With r²SCAN+rVV10, we obtain for Pb2SSe (P4mm) a crystal density of 7.876 g/cm^3, a mean nearest-neighbor separation of 2.950 Å, a unit-cell edge length a of 4.269 Å, a c of 6.077 Å and a Pb-site bond length averaged over the 3 nearest neighbours of 2.997 Å.
Calculations on orthorhombic C2 Hf1 N2 Ti3 (Pmm2) (uniaxial [010] strain of +1.5%) with r2SCAN yield a density of states within about 0.2 eV of the Fermi energy of 0.269 states/eV per atom.
With PET-OMAD-S+D3(BJ) (machine-learned potential), we obtain for antifluorite Li2S an isotropic aggregate VP of 7.219 km s⁻¹, a S-wave velocity of the polycrystalline material of 4.518 km s⁻¹ and a Debye temperature from elastic constants of 612.5 K.
Calculations on tetragonal C5 Si4 Sn1 (I-4m2) (under 15 GPa pressure) with PBE yield an average volume per atom of 11 Å3/atom.
With r2SCAN, we obtain for rhombohedral Ag1 Au3 Se2 (R-3m) a formation energy per atom of 0.1 eV atom⁻¹.
Calculations on monoclinic Ge1 Hf2 O8 Ti1 (P2) with GLLB-SC (remark: doubtful) yield an average electron effective mass of 1.71 m_e.
Calculations on monoclinic Ge1 Si7 Sn4 (Cm) (uniaxial [010] strain of -2%) with LDA yield an average volume per atom of 24 Å3/atom.
Calculations on Ga2AlPAs2 (P3m1) with PBE yield a unit-cell edge length a of 4.005 Å, a c of 9.807 Å, a crystal density of 4.232 g/cm^3 and a mean nearest-neighbor separation of 2.432 Å.
With PBEsol, we obtain for orthorhombic Al1 Ga1 P2 (Pmc2_1) an average volume per atom of 20 Å3/atom.
Calculations on Sb8Te9 (R-3m) with PBE+D3(BJ) yield a formation energy per atom of -0.1 eV atom⁻¹.
Calculations on orthorhombic Ba2 La2 Ni4 O11 (Cmmm) with PBE+U yield a largest on-site spin moment of 1.490 μB.
Calculations on monoclinic Ge1 Si4 Sn3 (Cm) with r2SCAN yield a theoretical smallest valence-to-conduction band gap at the same k-point of 0.282 eV.
With rev-vdW-DF2, we obtain for Ge2As2Te5 (P-3m1) (+1.6% biaxial strain in the (0001) plane) a strain perpendicular to the (0001) plane of -1.745 %.
With PBEsol, we obtain for fcc Au a bulk modulus B of 173 GPa. In experiments on Au (Fm-3m), the bulk modulus is 169 GPa (polycrystal, hard-drawn).
Calculations on tetragonal Al1 N2 Sc1 (P4/mmm) with PET-MAD-S 1.6 (machine-learned potential) yield an average volume per atom of 10 Å3/atom.
Calculations on hexagonal O3 Sr1 Zr1 (P6_3/mmc) with r2SCAN yield a hole effective mass (harmonic mean over directions) of 1.635 m_e.
With B3PW91, we obtain for wurtzite InN (P63mc) a theoretical smallest valence-to-conduction band gap at the same k-point of 0.961 eV. As measured, it has a band gap of 0.67 eV (direct).
Calculations on rhombohedral C2 Fe1 Mn1 O6 (R-3) with MACE-MPA-0 (machine-learned potential) (remark: without LO-TO splitting) yield a highest-frequency Γ mode without LO–TO splitting of 1314 1/cm.
Calculations on monoclinic Ag1 Cr1 S4 Ti1 (P2/m) (at the lattice parameters of AgCrHfS4) with PBE yield a net magnetization of 0.4 Bohr magnetons per atom.
With r2SCAN, we obtain for rhombohedral Co1 Rh1 (R-3m) (under 4 GPa pressure) a net magnetization of 1.4 Bohr magnetons per atom.
With GW (G0W0@PBEsol), we obtain for AlInGa2S6 (R3) (+3% uniaxial strain along [11-20]) a theoretical smallest valence-to-conduction band gap at the same k-point of 2.001 eV.
Calculations on rhombohedral Al2 In1 N7 Sc4 (R3m) with PET-OMat-S (machine-learned potential) yield an elastic stiffness coefficient c44 of 106.2 GPa, a Poisson's ratio (Hill) of 0.247, an isotropic aggregate VP of 8.572 km s⁻¹, a S-wave velocity of the polycrystalline material of 4.967 km s⁻¹ and a Debye temperature from elastic constants of 741.2 K.
With PBE, we obtain for L1₁-ordered PtCu a unit-cell edge length a of 2.735 Å, a c of 12.96 Å, a crystal density of 15.34 g/cm^3 and a mean nearest-neighbor separation of 2.676 Å. In the lab, PtCu (R-3m) shows a = 2.7, c = 12.9 Å (L1_1 (rhombohedral, ordered)). In the lab, PtCu (hongshiite, R-3m) shows a density of 15.75 g/cm³.
Calculations on monoclinic Al1 In1 N2 (Cm) with PBEsol+D3(BJ) (remark: doubtful: it includes the strain energy of another functional's geometry) yield a formation energy per atom of -0.9 eV atom⁻¹.
With r2SCAN, we obtain for Si2GeO6 (C2) (+1% uniaxial strain along [010]) a theoretical E_gap of 5.3 eV.
Calculations on triclinic Al2 As4 Ga3 In1 P2 (P1) (P1 ordered phase, 43% dissimilar pairs) with PET-OMAD-S (machine-learned potential) yield a formation energy per atom of -0.3 eV atom⁻¹.
With PBE, we obtain for orthorhombic H1 In1 O2 (Pmn2_1) an average electron effective mass of 0.23 m_e.
With PBE, we obtain for tetragonal Cu1 In1 Te2 (I-42d) a unit-cell edge length a of 6.294 Å, a c of 12.64 Å, a crystal density of 5.751 g/cm^3, a mean nearest-neighbor separation of 2.672 Å, a shortest Te–neighbor distance in the first coordination shell of 2.608 Å and a longest Te–X distance (X = first-shell neighbor) of 2.862 Å. Experiment gives Cu1 In1 Te2 (I-42d) a = 6.179, c = 12.36 Å and a density of 6.1 g/cm³ (chalcopyrite).
Calculations on cubic Mn1 Ru1 (Pm-3m) with PBE yield a crystal density of 9.681 g/cm^3, a mean nearest-neighbor separation of 2.590 Å, a unit-cell edge length a of 2.991 Å and a Mn-site bond length averaged over the 8 nearest neighbours of 2.590 Å.
Calculations on monoclinic Hf1 O8 V2 Zr1 (Pm) with r2SCAN yield a density of states within about 0.4 eV of the Fermi energy of 0.139 states/eV per atom, a spin polarization around the Fermi energy of 99.39 % and a largest on-site spin moment of 1.069 μB.
With r2SCAN, we obtain for CaCl2-type PtO2 (-2.4% biaxial strain parallel to (001)) a lowest zone-center optical phonon frequency (negative if imaginary) of 181.8 1/cm.
Calculations on Cs4HgNi3F12 (R-3m) with PET-OMat-S (machine-learned potential) yield a bulk modulus B of 43 GPa.